1. intermetallic ZrTaAl2 in #123: PET-OMAD-S (machine-learned potential) G_Hill 62.09 GPa, Young's modulus (Voigt–Reuss–Hill average) 160.6 GPa, elastic stiffness coefficient c11 231.3 GPa, elastic stiffness coefficient c12 57.95 GPa, elastic stiffness coefficient c13 97.66 GPa, elastic stiffness coefficient c33 193.8 GPa
2. Nb2W2CN in #99: DFT-PBEsol basal-plane ρλ 10.23 10⁻¹⁶ Ω m², c-axis resistivity–mean free path product 19.45 10⁻¹⁶ Ω m², Poisson's ratio (Voigt–Reuss–Hill average) 0.265, longitudinal sound velocity vl (polycrystalline) 6.555 km s⁻¹, polycrystalline transverse sound velocity 3.705 km s⁻¹, θD from the mean sound velocity 528.3 K
3. lanthanum cadmium germanide LaCdGe in #194, in the unit cell of LaAuGe: DFT-PBEsol c-axis resistivity–mean free path product 11.50 10⁻¹⁶ Ω m²
4. NiCuAl2 in P4/mmm: DFT-PBEsol V/N 12.3 Å^3/atom
5. zinc-blende ZnS in #216, -2.4% [111] uniaxial strain: PBE+D3(BJ) V/N 19.6 Å^3/atom; vs lab value: unstrained ZnS (F-43m): volume = 19.78 Å³/atom (diffraction)
6. gallium nitride, external pressure of 12 GPa: DFT-PBEsol B0 241 GPa; vs lab value: GaN (wurtzite, P63mc) at ambient pressure: bulk modulus = 195 GPa
7. intermetallic TiNbWAl5 in #123: PET-MAD-S 1.6 (machine-learned potential) (remark: without LO-TO splitting) ω_max(Γ) 335 1/cm
8. Ti4V2CN in #164: DFT-PBEsol (remark: without LO-TO splitting) ω_max(Γ) 645 1/cm
9. Heusler TaNi2Ga: DFT-PBEsol average DOS within approximately ±0.2 eV of the Fermi level 0.544 states/eV per atom, average vF 3.688 10⁵ m/s, G_Hill 45.58 GPa, Young's modulus (Voigt–Reuss–Hill average) 127.7 GPa, elastic stiffness coefficient c11 234.3 GPa, elastic stiffness coefficient c12 205.3 GPa
10. bcc sodium: PET-OMAD-S (machine-learned potential) V/N 36.2 Å^3/atom; vs lab value: volume = 37.98 Å³/atom (78 K, diffraction)
11. zinc-blende boron phosphide in #216, -2% [111] uniaxial strain: PBEsol on HSE06 bands with spin–orbit coupling 300 K electron mobility averaged over x, y and z 875.3 cm2/V·s, μe along the stress axis at 300 K 658.8 cm2/V·s, mean transverse electron mobility (⊥ to the loading axis, 300 K) 983.6 cm2/V·s, p-type carrier mobility at 300 K (orientational average) 3370 cm2/V·s, μh along the stress axis at 300 K 6901 cm2/V·s, mean hole mobility transverse to the applied stress at 300 K 1604 cm2/V·s; vs lab value: unstrained BP (sphalerite, low-temperature, F-43m): hole mobility = 70 cm²/(V s) (298 K); unstrained BP (zincblende, F-43m): electron mobility = 40 cm²/(V s) (300 K, approximate)
12. Fe2Se3S in #6: DFT-PBEsol B0 145 GPa
13. intermetallic Al2Cu in #164: WC V/N 14.3 Å^3/atom; vs lab value: Al2Cu (I4/mcm): volume = 14.96 Å³/atom (diffraction)
14. NaCl-type strontium telluride: HSE06@PBE calculated energy band gap 2.40 eV; vs lab value: smallest direct gap = 3.6 eV (optical spectroscopy)
15. Cd2STe in P-4m2, +0.75% biaxial strain in the (001) plane: Stillinger-Weber (force field) V/N 29.4 Å^3/atom
16. Si2N2O in Cmc21, at 6 GPa: DFT (LDA) calculated Eg^dir 5.506 eV